{"formula": "Ca2Ag12Ga5", "sg": "R-3m", "case": "(01-11) surface", "xc": "DFT-r2SCAN", "surface energy per unit area [J m-2]": 0.87}
{"formula": "Sc6CN2", "sg": "C2/m", "case": "(4 0 -1) facet", "xc": "DFT-r2SCAN", "surface energy per unit area [J m-2]": 1.52}
{"formula": "Co3Al2B2", "sg": "Cmmm", "xc": "DFT-PBEsol", "bulk modulus B0 [GPa]": 205}
{"formula": "SrNi2Cd", "sg": "Pmma", "xc": "DFT-PBEsol", "shear elastic modulus [GPa]": 32, "Young modulus [GPa]": 82}
{"formula": "CsIn5S8", "sg": "C2/m", "xc": "r2SCAN+rVV10", "crystallographic density Dx [g/cc]": 4.76, "energy above the convex hull of competing phases [meV atom⁻¹]": -4, "cohesive energy per atom [eV per atom]": 3.66}
{"formula": "Ca10AlTi8NbSi10O50", "sg": "P-1", "xc": "r2SCAN+U", "computed E_gap [eV]": 3.50}
{"formula": "Mg5Rh6Ge", "sg": "Immm", "case": "(1 2 3) facet", "xc": "DFT-r2SCAN", "work function Φ [eV]": 4.34}
{"formula": "BaB4S7", "sg": "Pmn21", "xc": "r2SCAN+rVV10", "formation energy [eV per atom]": -0.90}
{"formula": "YCrB4", "sg": "Pbam", "xc": "DFT-PBEsol", "bulk modulus B0 [GPa]": 222}
{"formula": "Sm2InTe", "sg": "R-3m", "case": "elements: metals", "xc": "r2SCAN+rVV10", "minimum anti-site pair energy [eV]": 0.60}
{"formula": "HfPd12Sn3", "sg": "P4/mmm", "case": "(1 1 4) facet", "xc": "RPBE", "RPBE-calculated hydrogen adsorption energy ΔE_H* [eV]": -0.54, "RPBE-calculated sulfur adsorption energy ΔE_S* [eV]": -1.56, "ΔE_H* − ΔE_S* (RPBE) [eV]": 1.02}
{"formula": "LiNb2O5", "sg": "Cmcm", "xc": "DFT-HSE06", "formation energy [eV per atom]": -2.62}
{"formula": "Mn3WO6", "sg": "R-3", "case": "neutral O vacancy (VO)", "xc": "r2SCAN+U", "total magnetic moment difference (cell with one vacancy minus perfect cell) [μ_B]": 0.00}
{"formula": "Bi14O20(SO4)", "sg": "Cm", "case": "Pb atom occupying a Bi lattice site (PbBi)", "xc": "the study of a defect (r2SCAN, against HSE06's band edges)", "energy of formation of the defect with the Fermi energy at the gap centre, in the growth limit that favours it [eV]": 0.06}
{"formula": "YWO4", "sg": "Cmmm", "xc": "DFT-r2SCAN", "crystallographic density Dx [g/cc]": 7.16, "energy above the convex hull of competing phases [meV atom⁻¹]": 150, "cohesive energy per atom [eV per atom]": 6.78}
{"formula": "lutetium oxysulfide (Lu2O2S)", "sg": "P-3m1", "xc": "G₀W₀@r2SCAN", "computed QP gap at the G0W0 level [eV]": 4.79, "experiment": "band gap = 4.48 eV (powder, diffuse reflectance)"}